DFT results

crystal, symmetry, case, experiment, theory, remark, computed band gap [eV]
Sc₂InGaO₆, P6̄m2, -, -, r²SCAN0, -, 5.11
Li₂CaGeO₄, I4̄2m, "ε_biax = -1.5% in the (001) plane, all other strains zero", -, GW (G0W0@PBE), -, 6.92
In4P2NSb, Cm, -, -, HSE06+D3(BJ), "doubtful: the step to a band edge, which was taken from another method's bands, may not hold here", 0.00
zinc-blende GaN, F4̄3m, -, band gap 3.3 eV (cubic), HSE06@PBE, -, 3.02
wurtzite ZnS, P6₃mc, "ε_biax = -1.5% in the (0001) plane, all other strains zero", "unstrained ZnS (2H, P63mc): band gap 3.91 eV (2 K, gap at Gamma)", HSE06@PBE, -, 3.32
W3Se5S, -, sheet, -, GGA-PBE, -, 1.60
orthorhombic MgGeN₂, Pna2₁, -, "MgGeN2 (Pna21): band gap 4.28 eV (film, optical transmittance)", HSE06@PBE, -, 4.09
kesterite-type Cu₂ZnSnSe₄, -, (001) in-plane biaxial strain of -1.5%, unstrained Cu2ZnSnSe4 (I-4): band gap 1.04 eV, PBE+D3(BJ), -, 0.00
AlIn₃O₆, R3, "ε_biax = -3% in the (101̄0) plane, all other strains zero", -, HSE06@PBE, -, 3.44
AgIn, Fd-3m, -, -, r²SCAN, -, 0.00
β-cristobalite SiO₂, Fd3̄m, (110) in-plane biaxial strain of -2%, unstrained SiO2 (phase not stated): band gap 9.0 eV (300 K), PBEsol+D3(BJ), -, 5.44
Mg₂SnSiO₆, R3, (0001) in-plane biaxial strain of +3%, -, r²SCAN, -, 3.83
Ca2MgH4Bi2O10, P-1, -, -, r²SCAN, -, 1.84
InGa₅N₆, P31m, -, -, HSE06@PBE, -, 2.60
TaNbO5, Pmn21, -, -, HSE06@PBE, -, 4.07
CdZnCl₄, C2/m, +4.5% shear deformation between [010] and [001], -, HSE06@PBE, -, 4.96
W₃MoTe₈, P6̄m2, +2.4% [112̄0] uniaxial strain, -, LDA, -, 0.72
calcite-type AlBO3, R-3c, -, -, r²SCAN, -, 6.81
Ga₃PO₇, R3m, "ε_biax = +3% in the (0001) plane, all other strains zero", -, HSE06@PBE, -, 4.19
HfZrN2, P4/mmm, -, -, vdW-DF-C09, -, 0.00
SnPbTi₂O₆, P4mm, -, -, HSE, -, 2.26
LaNi2P2, I4/mmm, -, "band gap 0 eV (metallic, no gap)", SCAN, doubtful: it relaxed to a cell whose proportions differ from the given one's by over 8%, 0.00
BiInO₂Se, I4mm, -, -, WC, -, 0.00
BeSiCO, Pm, -, -, PBE+D3, doubtful: the gap is so narrow that the bands may be crossed or inverted, 0.07